| compound | space group | case | lab value | method | remark | calculated direct gap Eg,dir [eV] |
|---|---|---|---|---|---|---|
| BiFS | P3m1 | - | - | HSE12 | - | 2.416 |
| cesium tetrafluoroantimonate(III) (CsSbF₄) | C2 | (100) surface plane, 3.8 Å film | - | hybrid DFT (HSE06) | - | 5.889 |
| HgHI | P1 | - | - | rev-vdW-DF2 | - | 1.657 |
| lead bismuth sulfide (PbBi₂S₄) | R3̄m | 2D sheet, 2 layers | - | SCAN | - | 1.104 |
| ordered Cd₀.₅Zn₀.₅Te | Pmc2₁ | - | - | DFT (LDA) | - | 0.647 |
| ReSTe | P1̄ | - | - | HSE06+D3 | - | 1.461 |
| lead tin selenide (PbSn₄Se₅) | C2/m | (100) surface plane, 18.3 Å film | - | LAK | doubtful: the cells may differ in a second way, such as a distortion that only some of them made, so their differences needn't come from the stated change | 0.421 |
| AsO₃Sb | P2₁/c | - | - | HISS | - | 5.246 |
| strontium calcium telluride (SrCa₂Te₃) | Immm | (001) surface plane, 13.6 Å film | - | r²SCAN+D3(BJ) | - | 1.736 |
| monocalcium aluminate (CaAl₂O₄) | P2₁/m | (010) surface plane, 9.4 Å film | - | hybrid DFT (HSE06) | - | 5.348 |
| Sn2S2SeTe | Pm | - | - | v2-sregTM | doubtful: the gap is so narrow that the bands may be crossed or inverted | 0.205 |
| cesium lithium mercury fluoride (CsLiHgF₆) | P312 | (112̄0) surface plane, 8.2 Å film | - | DFT (PBEsol) | doubtful: the gap is so narrow that the bands may be crossed or inverted | 0.150 |
| InGaTe2 | I4/mcm | (101) surface, 10.4 Å film | - | hybrid DFT (HSE06) | - | 0.789 |
| In4PAsSb2 | P3m1 | (11-20) surface, 6.6 Å film | - | HISS+SOC | - | 1.492 |
| CdO₆Sr₂Te | C2/m | (010) surface plane, 11.5 Å film | bulk CdO6Sr2Te (P21/c): band gap 3.8 eV (powder, diffuse reflectance) | hybrid DFT (HSE06) | - | 2.956 |
| AgAlS2 | R-3m | - | AgAlS2 (I-42d): band gap 3.19 eV (the energy of the direct band-edge exciton, at 300 K, by thermoreflectance spectroscopy, on a single crystal) | hybrid DFT (HSE06) | - | 3.170 |
| Cs2KRhCl6 | Fm-3m | (110) surface, 7.4 Å film | - | hybrid DFT (HSE06) | - | 3.420 |
| CdSn4Se5 | I4/mmm | (100) surface, 8.4 Å film | - | hybrid DFT (HSE06) | - | 1.458 |
| hafnium platinum selenide (Hf₃Pt₂Se₁₀) | C2/m | 2D sheet, 1 layer | - | HSE06+D3 | - | 1.430 |
| BaScCuSe3 | P21/m | - | - | hybrid DFT (HSE06) | - | 1.314 |
| IrSSb | Pca2₁ | - | - | HISS | - | 2.725 |
| cesium strontium tin selenide (Cs₂SrSn₂Se₄) | C2/m | (010) surface plane, 4.2 Å film | - | HISS | doubtful: the cells may differ in a second way, such as a distortion that only some of them made, so their differences needn't come from the stated change | 1.911 |
| LiZnCl3 | C2/m | sheet, 1 layer | - | HSE06+D3 | - | 6.290 |
| MgCd3S2Se2 | R3m | (11-20) surface, 6.3 Å film | - | HSE03 | - | 2.563 |
| ordered GaAs₀.₅Sb₀.₅ | I4̄2d | (110) surface plane, 8.4 Å film | bulk GaAs0.5Sb0.5 (alloy, F-43m): band gap 0.81 eV | hybrid DFT (HSE06) | - | 1.690 |
| Sr2BiI | - | (11-20) film, about 10 Å thick (on the ordered crystal's own axes) | - | HSE03 | - | 1.131 |
| N₂Te₃Y₄ | C2/m | (010) surface plane, 8.1 Å film | - | AM05 | - | 1.167 |
| Sr3Bi2 | P-3m1 | - | - | SCAN+rVV10 | - | 0.415 |
| aluminum phosphide (AlP₃) | R3̄m | (101̄1) surface plane, 10.2 Å film | - | HSE12 | - | 1.699 |
| ordered BaSe₀.₅Te₀.₅ | P4/mmm | (110) surface plane, 10.1 Å film | - | TASK | - | 3.221 |
| yttrium gold copper silicide (Y₂AuCuSi₂) | P6̄m2 | (112̄0) surface plane, 4.2 Å film | - | hybrid DFT (HSE06) | - | 0.744 |
| scrutinyite (lead dioxide) | - | (010) surface plane, 11.9 Å film | - | DFT (LDA) | - | 0.253 |